DFT results

At the DFT-r2SCAN level, a film, in (110) orientation, of PbZrF6 (about 9 Å thick, with Br for the outermost F) shows an electron affinity of 3.58 eV. According to TM, a neutral B interstitial in Y3Au2Al [P4/mmm] (24-atom cell, from the pure elements) (remark: doubtful: it includes the strain energy of another functional's geometry) has a defect formation energy of 0.73 eV. According to HSE06@PBE, a S dopant on a Cl site (S_Cl) in CsO3Cl [R3m] (1 in 7) has a calculated widest gap near the Fermi level of 3.350 eV, a calculated gap between filled and empty levels of 2.803 eV, a net spin moment of the cell of 1 μB and a largest spin moment on one atom of 0.234 μB. At the DFT-r2SCAN level, a Ga dopant on an Au site (Ga_Au) (14-fold site) in CaNi4Au8 [C2/m] (1 in 16) shows a substitution energy of -0.32 eV. At the DFT-r2SCAN level, ordered Cd0.5Zn0.5Te(010) surface [Pmc2_1] (7.7 Å film) shows a surface energy of 0.26 J/m2. According to HSE06+D3, a free-standing 2D crystal of InClBr2 [P1] (1 layer) has an ionization energy of 8.34 eV. At the DFT-HSE06 level, CaMnIrGe2(100) surface [I-4m2] (6.0 Å film) shows a density of states within about 0.2 eV of the Fermi level of 0.301 states/eV per atom, a spin polarisation near the Fermi level of 0.14 % and a largest spin moment on one atom of 4.066 μB. At the DFT-PBEsol level, Bi6Sb3AsSe4 [P1] shows a calculated band gap of 0.00 eV. At the DFT-r2SCAN level, SrAg2In5(010) surface [Immm] (12.2 Å film) shows a calculated band gap of 0.00 eV. According to optB88-vdW, a Cd dopant on a Ga site (Cd_Ga) (site 1 of 3) in Sc2In3Ga3N8 [P3m1] (1 in 12) has a calculated widest gap near the Fermi level of 0.530 eV and a calculated gap between filled and empty levels of 0.000 eV. According to DFT-r2SCAN, a neutral Ag monovacancy (V_Ag) in Ba2SrAg2 [P4/mbm] (30-atom cell) has a density of states within about 0.4 eV of the Fermi level of 0.796 states/eV per atom. According to DFT-PBEsol, a neutral Te interstitial in CaMo6Te6 [P-6] (26-atom cell, from the pure elements) has a defect formation energy of 1.79 eV. According to DFT-r2SCAN, a Cu dopant on a Co site (Cu_Co) in Ir7Co [Fm-3m] (1 in 4) has a lattice constant a of 7.642 Å, a mean distance from the doped site to its 12 nearest neighbours of 2.717 Å and a change in volume per atom of 0.018 %. According to DFT-r2SCAN, LaRu2Sb2 [P4/nmm] has a density of states within about 0.4 eV of the Fermi level of 0.599 states/eV per atom. According to DFT-r2SCAN, P substituting for Te (site 1 of 4) in MgBeCd2Te4 [P1] (1 in 16) has a substitution energy of 1.67 eV. According to DFT-r2SCAN, a substitutional Li impurity (Li_Ti) (14-fold site) in omega-phase Ti (5.56% Li) has a density of states within about 0.4 eV of the Fermi level of 1.024 states/eV per atom. At the DFT-HSE06 level, a neutral Ge monovacancy (V_Ge) (site 6 of 8) in Sn5Ge8Si [Cm] (42-atom cell) shows a density of states within about 0.4 eV of the Fermi level of 0.143 states/eV per atom. At the DFT-HSE06 level, a Ti dopant on a Ta site (Ti_Ta) (site 3 of 3) in Ta5NbN3 [R3] (1 in 20) shows a density of states within about 0.4 eV of the Fermi level of 0.338 states/eV per atom. At the DFT-r2SCAN level, RhNi2Zn3(101) surface [P4/mmm] (11.0 Å film) shows a surface energy of 2.14 J/m2. At the DFT-PBEsol level, Ca5Pd4Au [P4/mmm] shows a bulk modulus of 62 GPa. According to r2SCAN+D3(BJ), a sheet of AlPSiS [P3m1] (3 layers) has a calculated band gap of 0.29 eV. At the DFT-r2SCAN level, RuPtO4 [I4_1md] shows a lattice constant a of 6.375 Å and a lattice constant c of 6.276 Å. At the DD-r2SCANH level, SrPb2Te3 [C2/m] shows a calculated widest gap near the Fermi level of 1.940 eV and a calculated gap between filled and empty levels of 1.940 eV. At the mBEEF level, PtSeTe(010) surface [C2/m] (9.9 Å film) (remark: doubtful: it includes the strain energy of another functional's geometry) shows a surface energy of 0.82 J/m2. At the DFT-PBEsol level, Cu2NiAlTe4 [I-42m] shows a density of states within about 0.4 eV of the Fermi level of 0.654 states/eV per atom and an energy of mixing from Cu3AlTe4 and Ni3AlTe4 in the I-42m structure of 6.923 meV/atom. At the DD-r2SCANH level, CaSnN2 [R-3m] shows a calculated widest gap near the Fermi level of 3.033 eV and a calculated gap between filled and empty levels of 3.033 eV. When it is measured, the band gap is 2.3 eV (UV-vis diffuse reflectance). At the DFT-HSE06 level, Lu substituting for Y in Y3Rh9Sn3Si2 [P-62m] (1 in 6) shows a density of states within about 0.4 eV of the Fermi level of 0.188 states/eV per atom. According to DFT-HSE06, a film, in (100) orientation, of InP (about 14 Å thick, with Sb for the outermost P) has a calculated smallest direct gap of 0.823 eV. At the TPSSh level, Sn2Ge3Se2Te3 [R3m] shows a calculated widest gap near the Fermi level of 0.535 eV and a calculated gap between filled and empty levels of 0.535 eV. According to rVV10, TaFeTe2 [P3m1] has an elastic constant C12 of 71.84 GPa, an elastic constant C13 of 15.90 GPa, an elastic constant C33 of 44.60 GPa, an elastic constant C44 of 6.57 GPa, a largest spin moment on one atom of 0.952 μB and a Poisson's ratio (Hill average) of 0.335. According to DFT-HSE06, Ga2Sn2Bi(100) surface [P4/mbm] (8.6 Å film) has a work function of 4.22 eV. At the DFT-HSE06 level, Mn6Ga5Al [Cmmm] shows a density of states within about 0.4 eV of the Fermi level of 0.374 states/eV per atom, a spin polarisation near the Fermi level of -39.35 % and a largest spin moment on one atom of 3.758 μB.